Calculated properties

TaN (space group I41md) by PET-OMat-S (machine-learned potential) -> enthalpy of formation -1.15 eV per atom; vs observed: TaN (phase not stated): formation enthalpy -58.2 kcal/mol (298 K)
TiHfO4 (space group F-43m), +1% biaxial strain in the (001) plane by DFT-PBEsol -> ρ 2.997 g cm⁻³, mean NN distance 1.827 Å, minimum distance from Hf to its nearest neighbors 1.933 Å, d<sub>max</sub> from Hf to its first coordination shell 1.933 Å, ε<sub>zz</sub> (z normal to the (001) plane) -1.590 %; vs observed: unstrained TiHfO4 (Pbcn): density 7.21 g/cm³
CdCu<sub>3</sub>SnSiO<sub>8</sub> (space group R3m) by vdW-DF2 -> average volume per atom 12.6 Å³/atom
TiMoS<sub>2</sub>Se<sub>2</sub> (space group P3m1) by PBE+D3(BJ) -> ρ 5.335 g cm⁻³, mean NN distance 2.451 Å, length of lattice vector a 3.285 Å, unit-cell edge length c 12.18 Å, Ti-site bond length averaged over the 6 nearest neighbours 2.471 Å
Ti<sub>3</sub>VO<sub>8</sub> (space group C2/m), (100)-plane biaxial strain: +0.75% by DFT-PBEsol -> d<sub>max</sub> from Ti to its first coordination shell 1.983 Å, ε<sub>zz</sub> (z normal to the (100) plane) -0.967 %
Ti8Si7Ge (space group Fmmm) by PET-MAD-S 1.6 (machine-learned potential) -> B<sub>0</sub> 132 GPa
Ba2SrPb3O9 (space group Cmmm) by DFT-PBEsol -> ρ 8.034 g cm⁻³, mean NN distance 2.286 Å, length of lattice vector a 6.037 Å, cell length b 18.12 Å, unit-cell edge length c 4.263 Å, Pb-site bond length averaged over the 6 nearest neighbours 2.136 Å
phosphorus triiodide (space group R-3), external pressure of 4 GPa by DFT (LDA) -> electron effective mass 0.34 m₀
K3SbAs2Cl2 (space group Fmm2), at 3 GPa by SCAN (remark: doubtful) -> average DOS within approximately ±0.2 eV of the Fermi level 0.130 states/eV per atom
silica (space group Pna2<sub>1</sub>) by DFT-PBE -> computed lowest direct band-gap energy E<sub>dir</sub> 5.623 eV; vs observed: SiO2 (P42/mnm): optical gap 8.75 eV (single crystal, 290 K, optical absorption threshold)
ordered Sn<sub>0.5</sub>Ge<sub>0.25</sub>Si<sub>0.25</sub> (space group R3m) by DFT-PBEsol -> average volume per atom 27.7 Å³/atom
ordered PtGe<sub>0.5</sub>Si<sub>0.5</sub> (space group P4/mmm), external pressure of 8 GPa by DFT-PBE -> average volume per atom 14.9 Å³/atom